Simulation summary

compound, space group, case, method, remark, volume per atom [Å3/atom], measured
MoOBr2I2, C2/m, +1.5% biaxial strain in the (001) plane, rVV10, -, 29, -
Mg2Sb3As, "C2, monoclinic", -, PET-OMat-S+D3(BJ) (machine-learned potential), doubtful: it relaxed to a cell whose proportions differ from the given one's by over 8%, 27, -
Cd2HgZnTe3S, Pmm2, -, DFT (r2SCAN), -, 31, -
ZnCdSSe, "Cm, monoclinic", pressure: 0.5 GPa, PET-OMat-S+D3(BJ) (machine-learned potential), -, 24, -
RbZnInBr6, "P312, trigonal", -, r2SCAN+D3(BJ)-ATM, -, 34, -
CaPdAg4, F-43m, +1% biaxial strain in the (111) plane, DFT (LDA), -, 18, -
GaAl5PAs5, "P3m1, trigonal", biaxially strained by +1.2% in the (0001) plane, DFT (r2SCAN), -, 23, -
Cd3ZnSeTe3, R3m, -2.25% biaxial strain in the (10-10) plane, SevenNet-0 (machine-learned potential), -, 32, -
Mg2PN3, Cmc21, +2% biaxial strain in the (100) plane, PET-MAD-S 1.6 (machine-learned potential), -, 11, unstrained Mg2PN3 (Cmc21): volume = 10.87 Å³/atom (diffraction)
Cu2AlInSe4, "I-4, tetragonal", -, DFT-PBEsol, -, 23, -
HfTiNbPd, Cmm2, -, DFT (r2SCAN), -, 18, -
Au4Se4BrCl3, "P1, triclinic", -, rVV10, -, 27, -